{"formula": "TaMnB3", "sg": "Cmcm", "case": "no spin", "xc": "r2SCAN", "average volume per atom [Å³ per atom]": 8.7}
{"formula": "V2C", "sg": "P-3m1", "xc": "r2SCAN", "B0 [GPa]": 236}
{"formula": "ScGe₂", "sg": "Cmcm", "case": "dilute limit of Ba doping", "xc": "r2SCAN", "Ba solution energy E_sol [eV]": 1.07, "ΔH_sol(Ba) at saturation [eV]": 2.96, "lattice volume change per dissolved barium atom [Å3]": 36.7, "binding energy between a vacancy and a solute Ba atom [eV]": 1.20}
{"formula": "Na3VO4", "sg": "Pmn21", "xc": "r2SCAN", "B0 [GPa]": 50}
{"formula": "ZrTe₂", "sg": "P-3m1", "xc": "vdW-DF-cx", "heat of formation [eV atom⁻¹]": -0.89, "experimental value": "formation enthalpy = -294.1 kJ/mol (powder, 298.15 K, fluorine combustion calorimetry)"}
{"formula": "ordered Ga₀.₈₇₅Al₀.₁₂₅Bi", "sg": "F-43m", "xc": "PBEsol", "calculated VBM–CBM gap [eV]": 0.00}
{"formula": "SrCu₆Si₂", "sg": "P4/mmm", "xc": "r2SCAN", "B0 [GPa]": 107}
{"formula": "La₃PtI₃", "sg": "I4₁32", "xc": "r²SCAN+rVV10", "lowest antisite pair formation energy [eV]": 3.81}